When BeZn5SSe5 [Pm] (at 0.5 GPa) is calculated with PET-MAD-S 1.6+D3(BJ) (machine-learned potential), the V/N is 20.7 Å3/atom.
We ran DFT-HSE06 on La3CuSnSe7 [P63] and found that its V/N is 26.5 Å3/atom.
Experiment gives MoP (P-6m2) a volume of 14.35 Å³/atom (diffraction). When hexagonal MoP (molybdenum phosphide) [P$\bar{6}$m2] is calculated with SCAN, the V/N is 14.3 Å3/atom.
When LaTi2Zn4 [I4/mmm] is calculated with PET-OMat-S (machine-learned potential), the V/N is 18.3 Å3/atom.
We ran DFT-r2SCAN on Ca2V2O7 [P-1] (+1% biaxial strain in the (001) plane) and found that its V/N is 13.3 Å3/atom.
When monoclinic KNa$_2$TlBrCl$_3$ [Pm] is calculated with DFT-HSE06, the V/N is 28.8 Å3/atom.
We ran DFT-PBEsol on orthorhombic La$_2$MnCoSi$_6$ [Amm2] and found that its V/N is 16.7 Å3/atom.
We ran DFT-r2SCAN on Cu2CdGeSSe3 [Cm] (at 2 GPa) and found that its V/N is 21.6 Å3/atom.